Simulation summary

Ag3AsSe4 (space group P-43m, #215), (111) in-plane biaxial strain of -0.8% / r2SCAN / unit-cell edge length a 5.925 angstrom / crystallographic density Dx 5.704 g/cc / mean nearest-neighbour distance 2.479 angstrom / shortest As–neighbor distance in the first coordination shell 2.390 angstrom / longest As bond length in the first coordination shell 2.394 angstrom / ε⊥ (normal to the (111) plane) 0.927 %
Ni3Sn4 (space group C2/m, #12) / r2SCAN / unit-cell edge length a 12.18 angstrom / unit cell dimension b 4.059 angstrom / cell parameter along the c axis 5.202 angstrom / crystallographic density Dx 8.707 g/cc / mean nearest-neighbour distance 2.584 angstrom / conventional-cell β 105.1 degrees; vs observed: a = 12.214, b = 4.06, c = 5.219 Å (diffraction, on the paper's own axes), density 8.65 g/cm³ (298 K)
Ca2Pd4SiGeAs2 (space group Amm2, #38) / PBEsol / unit-cell edge length a 6.027 angstrom / unit cell dimension b 5.966 angstrom / cell parameter along the c axis 10.03 angstrom / crystallographic density Dx 6.966 g/cc / mean nearest-neighbour distance 2.562 angstrom
Mg2ZnO3 (space group I4/mmm, #139), under 8 GPa pressure / r2SCAN / unit-cell edge length a 2.948 angstrom / cell parameter along the c axis 12.49 angstrom / crystallographic density Dx 4.955 g/cc / mean nearest-neighbour distance 2.071 angstrom / shortest Mg–neighbor distance in the first coordination shell 2.067 angstrom / longest Mg bond length in the first coordination shell 2.085 angstrom
MgCdHg3S5 (space group R3m, #160), (10-10) in-plane biaxial strain of -4.5% / r2SCAN / unit-cell edge length a 4.272 angstrom / cell parameter along the c axis 48.36 angstrom / crystallographic density Dx 6.176 g/cc / mean nearest-neighbour distance 2.485 angstrom / shortest Mg–neighbor distance in the first coordination shell 2.413 angstrom / longest Mg bond length in the first coordination shell 2.495 angstrom
Cd8S3SeTe4 (space group P3m1, #156) / r2SCAN / unit-cell edge length a 4.417 angstrom / cell parameter along the c axis 28.95 angstrom / crystallographic density Dx 5.381 g/cc / mean nearest-neighbour distance 2.643 angstrom
Ga4NP2As (space group Cm, #8) / r2SCAN / unit-cell edge length a 12.30 angstrom / unit cell dimension b 3.734 angstrom / cell parameter along the c axis 6.463 angstrom / crystallographic density Dx 4.888 g/cc / mean nearest-neighbour distance 2.174 angstrom / conventional-cell β 100.5 degrees
zircon-type ZrSiO4, (110) in-plane biaxial strain of +2% / r2SCAN / unit-cell edge length a 6.613 angstrom / cell parameter along the c axis 6.116 angstrom / crystallographic density Dx 4.556 g/cc / mean nearest-neighbour distance 1.718 angstrom / shortest O–neighbor distance in the first coordination shell 1.634 angstrom / longest O bond length in the first coordination shell 1.634 angstrom; vs observed: unstrained ZrSiO4 (zircon, I41/amd): a = 6.604, c = 5.979 Å (298 K, X-ray diffraction); unstrained ZrSiO4 (α, I41/amd): density 4.7 g/cm³
LaPbO2Cl (space group I4mm, #107) / HSE06 / unit-cell edge length a 4.046 angstrom / cell parameter along the c axis 13.23 angstrom / crystallographic density Dx 6.340 g/cc / mean nearest-neighbour distance 2.527 angstrom
Pt3Pd (space group I4/mmm, #139), (001) in-plane biaxial strain of -1.5% / r2SCAN / unit-cell edge length a 3.879 angstrom / cell parameter along the c axis 7.991 angstrom / crystallographic density Dx 19.10 g/cc / mean nearest-neighbour distance 2.743 angstrom / shortest Pd–neighbor distance in the first coordination shell 2.743 angstrom / longest Pd bond length in the first coordination shell 2.784 angstrom
Ir2PdGa3 (space group P4/mmm, #123) / r2SCAN / unit-cell edge length a 2.914 angstrom / cell parameter along the c axis 9.974 angstrom / crystallographic density Dx 13.73 g/cc / mean nearest-neighbour distance 2.631 angstrom
LaFeMnSi2 (space group F222, #22) / PBEsol / unit-cell edge length a 5.609 angstrom / unit cell dimension b 5.607 angstrom / cell parameter along the c axis 10.29 angstrom / crystallographic density Dx 6.280 g/cc / mean nearest-neighbour distance 2.483 angstrom / Mn–neighbour distance averaged over the 4 closest atoms 2.325 angstrom
Ga3AlPAs3 (space group Pmm2, #25), (001) in-plane biaxial strain of +1.5% / r2SCAN / unit-cell edge length a 4.033 angstrom / unit cell dimension b 8.069 angstrom / cell parameter along the c axis 5.535 angstrom / crystallographic density Dx 4.535 g/cc / mean nearest-neighbour distance 2.426 angstrom / shortest Al–neighbor distance in the first coordination shell 2.404 angstrom
La3ZnIn2 (space group P4/mmm, #123) / PBEsol / unit-cell edge length a 3.754 angstrom / cell parameter along the c axis 11.90 angstrom / crystallographic density Dx 7.045 g/cc / mean nearest-neighbour distance 3.282 angstrom
Ta2AgCl12 (space group P-1, #2) / r2SCAN+D3(BJ) / unit-cell edge length a 6.240 angstrom / unit cell dimension b 6.553 angstrom / cell parameter along the c axis 10.73 angstrom / crystallographic density Dx 3.916 g/cc / mean nearest-neighbour distance 2.361 angstrom / Ta–neighbour distance averaged over the 6 closest atoms 2.366 angstrom
SnGe4SSe4 (space group R3m), -3% uniaxial strain along [0001] / r2SCAN / unit-cell edge length a 3.959 angstrom / cell parameter along the c axis 52.47 angstrom / crystallographic density Dx 5.295 g/cc / mean nearest-neighbour distance 2.652 angstrom / shortest Se–neighbor distance in the first coordination shell 2.642 angstrom / longest Se bond length in the first coordination shell 3.117 angstrom